{"compound": "TaSiC₂", "space_group": "R3m", "method": "PBEsol", "C13 [GPa]": 109.3, "C33 [GPa]": 399.9, "C44 [GPa]": 49.84, "direction-averaged ω_p [eV]": 3.830, "free-carrier plasma energy in the ab plane [eV]": 3.787, "Drude plasma energy ħω_p along the c axis [eV]": 3.915}
{"compound": "MgGeO₂", "space_group": "R3̄m", "method": "SevenNet-0 (machine-learned potential)", "V/N [Å³ per atom]": 11.1}
{"compound": "calcium fluoride (CaF₂)", "space_group": "Fm3̄m", "method": "HSE06@PBE", "computed direct band gap [eV]": 9.790, "experimental value": "smallest direct gap = 11.7 eV (fluorite, single crystal, Γ15-Γ1 interband transition, above exciton peak, reflection spectra)"}
{"compound": "WVC2", "space_group": "P-6m2", "method": "r2SCAN", "density [g/cm^3]": 9.487, "average nearest-neighbor distance [Å]": 2.040, "cell length a [Å]": 3.534, "lattice constant c [Å]": 4.189, "mean bond length between the V site and its 4 nearest neighbours [Å]": 2.054}
{"compound": "w-boron nitride", "method": "PBEsol on HSE06 bands+SOC", "electron mobility (directional average, 300 K) [cm2/V·s]": 2480, "electron mobility in the ab plane at 300 K [cm2/V·s]": 2273, "c-axis electron mobility at 300 K [cm2/V·s]": 2894, "hole mobility μ_h at 300 K (averaged over directions) [cm2/V·s]": 491.8, "basal-plane hole mobility at 300 K [cm2/V·s]": 554.7, "hole mobility along the c axis at 300 K [cm2/V·s]": 366.0, "experimental value": "BN (cubic, F-43m): hole mobility = 500 cm²/(V s) (300 K); BN (zincblende, F-43m): electron mobility = 200 cm²/(V s) (n-type, highest achieved, donor density 6e16 cm-3)"}
{"compound": "SrGaSiH", "space_group": "P3m1", "method": "PBE", "V/N [Å³ per atom]": 19.1, "experimental value": "volume = 19.00 Å³/atom (diffraction)"}
{"compound": "CaWO4", "space_group": "I41/a", "method": "PBEsol", "remark": "without LO-TO splitting", "highest-frequency Γ mode without LO–TO splitting [cm^-1]": 903, "experimental value": "highest zone-centre phonon = 911 cm⁻¹ (room-temperature Raman scattering)"}
{"compound": "Ag₃Ga", "space_group": "P3̄m1", "method": "PBEsol", "computed band-gap energy [eV]": 0.00}
{"compound": "Cd2STe", "space_group": "P-4m2", "system": "+1.5% biaxial strain in the (001) plane", "method": "HSE06@PBE", "computed band-gap energy [eV]": 1.28}
{"compound": "rock salt strontium sulfide", "method": "PBEsol", "V/N [Å³ per atom]": 26.7, "experimental value": "volume = 27.14 Å³/atom (diffraction)"}
{"compound": "CsCl-type IrAl", "method": "LAK", "remark": "doubtful", "N(E) within ~0.4 eV of E_F [states/eV per atom]": 0.215}
{"compound": "wurtzite BeO", "space_group": "P63mc", "method": "PBE+D3(BJ)", "electron effective mass m* [mₑ]": 0.55}